CdAs2O6 (P-31m): theory against experiment

Volume
- calculated, r²SCANh: 10.96 Å³/atom
- calculated, PET-MAD-S 1.6+D3(BJ) (machine-learned potential): 10.95 Å³/atom
- calculated, DFT (LDA): 10.92 Å³/atom
- calculated, r²SCAN-L: 11.29 Å³/atom
- calculated, r²SCAN+rVV10: 10.96 Å³/atom
- calculated, DFT (r2SCAN): 11.08 Å³/atom
- calculated, DFT (PBEsol): 11.2 Å³/atom
- calculated, PET-OMAD-S (machine-learned potential): 11.33 Å³/atom
- calculated, DFT (PBE): 11.65 Å³/atom
- calculated, hybrid DFT (HSE06): 11.06 Å³/atom
- calculated, RPBE: 12.18 Å³/atom
- calculated, SevenNet-l3i5+D3(BJ) (machine-learned potential): 11.34 Å³/atom
- calculated, PET-MAD-S 1.6 (machine-learned potential): 11.07 Å³/atom
- calculated, PET-OMat-S (machine-learned potential): 11.64 Å³/atom
- lab: 10.91 Å³/atom (293 K, diffraction)

Lattice constant a
- calculated, DFT (PBEsol): 4.88 Å
- calculated, DFT (r2SCAN): 4.853 Å
- calculated, DFT (PBE): 4.928 Å
- lab: 4.827 Å (293 K, diffraction)

Lattice constant c
- calculated, DFT (PBE): 4.985 Å
- calculated, DFT (r2SCAN): 4.913 Å
- calculated, DFT (PBEsol): 4.889 Å
- lab: 4.87 Å (PbSb2O6 type)